Computed values

rock-salt ScN (Fm-3m), at 1.5 GPa by PBE → electronic DOS in a window of about ±0.2 eV centered on the Fermi energy 0.024 states/eV per atom
shandite-type Ni3Sn2S2 (R-3m) by PBEsol → phonon-limited in-plane resistivity ρab at 300 K 34.59 uOhm cm, phonon-limited resistivity along the c axis at 300 K 80.10 uOhm cm, λ 0.398, electronic MFP λe (T = 300 K) 5.850 nm; vs experimental value: resistivity = 40 μΩ cm (polycrystal, 98% dense, 300 K, Linseis LSR3-800)
cristobalite-type BPO4 (I-4), at 16 GPa by r2SCAN → calculated band gap 8.88 eV
intermetallic Ti2TaAl5 (P4/mmm) by PBEsol → bulk modulus B 124 GPa
intermetallic RhNiAl2 (P4/mmm) by PET-OMAD-S (machine-learned potential) (remark: without LO-TO splitting) → maximum zone-center phonon frequency (no LO-TO splitting) 388 1/cm
zinc-blende beryllium selenide (F-43m), P = 8 GPa by PET-OMAD-S (machine-learned potential) → Voigt–Reuss–Hill shear modulus 56.55 GPa, E_Hill 144.3 GPa, C11 158.1 GPa, C12 82.07 GPa, C44 73.78 GPa, VRH Poisson's ratio 0.276
intermetallic Ti2Cd (I4/mmm) by r2SCAN → ρλ perpendicular to the c-axis 16.07 10⁻¹⁶ Ω m², ρ0λ along c 30.55 10⁻¹⁶ Ω m²
half-Heusler hafnium nickel tin by PET-MAD-S 1.6 (machine-learned potential) → volume 18.6 Å³/atom; vs experimental value: volume = 18.76 Å³/atom (diffraction)
wurtzite GaN (P63mc), +1.5% biaxial strain in the (0001) plane, other dimensions held by HSE06@PBE → calculated lowest direct bandgap 2.953 eV; vs experimental value: unstrained GaN (hexagonal, P63mc): band gap = 3.45 eV
cubic sodium antimonide by LDA → bulk modulus B 26 GPa
L11 PtCu, P = 10 GPa by PBEsol → intrinsic resistivity at 300 K 2.8 uOhm cm
ordered YSe0.25S0.75 (Pm-3m) by PET-OMAD-S (machine-learned potential) → ΔHf -2.07 eV/atom
rock-salt MgSe (Fm-3m), at 3 GPa by PBEsol → cell length a 5.373 angstrom, ρ 4.421 g cm⁻³, avg. NN distance rNN 2.687 angstrom, minimum first-shell coordination distance d_min of Mg 2.687 angstrom, maximum first-shell Mg–neighbour separation r_max 2.687 angstrom, volume change -4.129 %; vs experimental value: MgSe (NaCl type, Fm-3m) at ambient pressure: a = 5.451 Å; MgSe (rock salt, Fm-3m) at ambient pressure: density = 4.2 g/cm³
tantalum tungsten germanide TaWGe4 (P4/mmm) by PET-MAD-S 1.6 (machine-learned potential) → Voigt–Reuss–Hill shear modulus 134.5 GPa, E_Hill 312.7 GPa, C11 267.7 GPa, C12 97.57 GPa, C13 73.73 GPa, C33 372.6 GPa
NiWMoAl (F-43m) by SevenNet-l3i5 (machine-learned potential) → volume 14.4 Å³/atom
D022 NbPd3 by r2SCAN → ΔHf -0.45 eV/atom
lithium fluoride (LiF) (Fm-3m), under biaxial strain of +1% in the (111) plane, other dimensions fixed by PBE0@PBE → calculated lowest direct bandgap 12.06 eV; vs experimental value: unstrained LiF (Fm-3m): band gap = 14.0 eV
CdZnSSe (P3m1) by r2SCAN+D3(BJ) → volume 23.5 Å³/atom
Ba2NBr (C2/m) by PBEsol → Debye characteristic temperature from elastic data 204.1 K
intermetallic TiRhAl2 (P4/mmm) by PBEsol → C13 120.7 GPa, C33 215.9 GPa, C44 111.3 GPa, direction-averaged Drude plasma frequency 4.803 eV, ωp (basal plane) 5.180 eV, c-axis Drude plasma frequency 3.943 eV
PtCuAl2 (P2/m) by PBEsol → electronic DOS in a window of about ±0.2 eV centered on the Fermi energy 0.320 states/eV per atom, Fermi velocity averaged over the Fermi surface 7.407 10⁵ m/s, Voigt–Reuss–Hill shear modulus 61.15 GPa, E_Hill 162.6 GPa, VRH Poisson's ratio 0.329, polycrystalline longitudinal elastic wave velocity vl 5.080 km s⁻¹
intermetallic ZrRu3 (Pm-3m) by PBE → volume 15.4 Å³/atom
bcc potassium, +2% axial strain in the [110] direction by MACE-MPA-0 (machine-learned potential) → strain energy Es 0.335 meV/atom, tension-positive uniaxial stress 0.074 GPa
strontium zinc nitride Sr2ZnN2 (I4/mmm) by HSE06@PBE → calculated band gap 1.75 eV